Computed values

Compound & Symmetry & Functional & Remark & Result & observed \\
\hline
LiV3O8 & P21/m & hybrid DFT (HSE06) & without LO-TO splitting & highest optical phonon frequency at Γ 1115 cm-1 & - \\
Magnéli phase tetravanadium heptoxide & - & rVV10 & - & calculated band-gap energy 0.0 eV & band gap = 0.15 eV \\
rock salt rubidium chloride & No. 225 & RPBE & - & atomic volume 41 Å³ per atom & volume = 35.60 Å³/atom (diffraction) \\
Sm2Mn3Sb4S12 & C2/m & PBE+D3 & D3 may have made this false; in its own antiferromagnetic order; 4f moments left out & net spin moment 0.0 μ_B/atom & - \\
gallium nitride & - & r²SCAN0 & the highest polar mode's & Γ-point TO mode frequency 575 cm-1 & zone-centre TO phonon = 69.4 meV (wurtzite) \\
TbN & Fm-3m & MS2 & - & cell parameter a 4.896 Å & a = 4.92 Å \\
trirutile-type nickel tantalate & - & BLYP & in its own antiferromagnetic order & net spin moment 0.0 μ_B/atom & - \\
zircon-type scandium phosphate & - & revTPSS & - & atomic volume 11 Å³ per atom & volume = 10.43 Å³/atom (diffraction) \\